DFT results

Within r2SCANh, chernovite-(Y) (YAsO₄) (on the r2SCAN structure) is found to have a calculated energy band gap of 5.83 eV.
Within r2SCAN+rVV10, CdCl2-type NiI2 [R-3m] is found to have a calculated energy band gap of 1.11 eV. Measurements on it find an optical gap of 1.58 eV (assuming an indirect gap, at 7 K, from a Tauc plot of photocurrent, on a thick exfoliated flake).
Within B3LYP, TlCr₅Se₈ [No. 12] (on the r2SCAN structure) is found to have a calculated energy band gap of 1.36 eV.
Within LDA, Na₂WO₄ [No. 227] is found to have a calculated energy band gap of 5.11 eV.